Simulation summary

CrAu3 [Pm-3m] | PBEsol+SOC | net magnetization 1.12 μ_B/atom
SrCuFeB2 [I-4m2, No. 119] | DFT-LDA | net magnetization 0.00 μ_B/atom
EuAgBi [P6_3mc, No. 186] | DFT (PBEsol) | net magnetization 2.33 μ_B/atom
BeMn3O6 [R3, No. 146] | PBEsol+SOC | net magnetization 0.10 μ_B/atom
MnFeNiGa [F-43m, No. 216], at 10 GPa | SCAN | net magnetization 1.01 μ_B/atom [experiment: MnFeNiGa (F-43m) at ambient pressure: saturation moment per atom = 0.8625 μB (5 K, SQUID magnetometry)]
Ba3NiO4 [R-3c, No. 167], under uniaxial strain of +2.4% in the [11-20] direction | HSEsol | net magnetization 0.25 μ_B/atom
KBaTi2O6 [Fm-3m] | GAM | net magnetization 0.00 μ_B/atom
Na2FeBr4 [Cmmm, No. 65] | PBEsol+SOC | net magnetization 0.57 μ_B/atom
Co4PtNi [P6/mmm, No. 191], at 9 GPa | BLYP | net magnetization 1.31 μ_B/atom
Ti3Co4Zn [R-3m, No. 166] | r2SCAN meta-GGA | net magnetization 0.25 μ_B/atom
Ag2CoSnS4 [I-42m, No. 121] | AM05 (remark: not the ground state) | net magnetization 0.37 μ_B/atom
TaIrCoAl [R3m, No. 160] | SCAN0 | net magnetization 0.00 μ_B/atom
Zr2TiVN4 [I4/mmm, No. 139] | r2SCAN meta-GGA (remark: not the ground state; doubtful) | net magnetization 0.20 μ_B/atom
FeNi2MgN [P4/mmm, No. 123] | DFT (PBEsol) | net magnetization 0.22 μ_B/atom
Cr3Co4Zn [R-3m, No. 166] | HSE06 hybrid DFT (remark: doubtful: the cell isn't fully relaxed) | net magnetization 2.30 μ_B/atom
NaOsF6 [R-3, No. 148] | HSE06 hybrid DFT | net magnetization 0.38 μ_B/atom
ReAg8 [I4/mmm, No. 139] | r2SCAN+rVV10 | net magnetization 0.33 μ_B/atom
Mn2CoRu3Sn2 [Fmmm, No. 69] | AM05 | net magnetization 0.91 μ_B/atom
VRuPtAu [Pmmm, No. 47] | PBEsol+SOC | net magnetization 0.11 μ_B/atom
CoMoN2 [P63/mmc] | WC | net magnetization 0.72 μ_B/atom
PdRh3Co6 [Amm2, No. 38] | r2SCAN meta-GGA | net magnetization 1.40 μ_B/atom
AgCuF6 [R-3, No. 148], under biaxial strain of +2.4% in the (11-20) plane | PBEsol+U (remark: doubtful: a missing or small moment may come from starting with too little spin, or none) | net magnetization 0.00 μ_B/atom
Ba3CaFe2O9 [P-3m1, No. 164] | PBEsol+SOC | net magnetization 0.00 μ_B/atom
Ni3AgN [Pm-3m, No. 221] | DFT (PBEsol) | net magnetization 0.00 μ_B/atom
MnAuGa [P63/mmc] | HSE06 hybrid DFT | net magnetization 1.46 μ_B/atom
Cd3Nd [Fm-3m, No. 225] | HSE12 (remark: not the ground state; doubtful: the run may have ended in a false, metastable or unconverged electronic or spin state) | net magnetization 1.01 μ_B/atom
SrCuCrAs2 [F222, No. 22] | HSE06 hybrid DFT | net magnetization 0.60 μ_B/atom
MnNb2Rh3 [P4/mmm] | r2SCAN meta-GGA (remark: not the ground state) | net magnetization 0.75 μ_B/atom
CmNi2 [Fd-3m, No. 227] | PBEsol+SOC (remark: not the ground state) | net magnetization 2.20 μ_B/atom
trimanganese silicide (Mn3Si) [Pm-3m, No. 221], fixed Mn3Ge cell | DFT-LDA | net magnetization 1.73 μ_B/atom
FeRhCoSi [F-43m], +2% uniaxial strain along [001] | DFT-LDA | net magnetization 1.12 μ_B/atom
Mn2InAl [P4/mmm, No. 123] | SCAN+rVV10 | net magnetization 1.71 μ_B/atom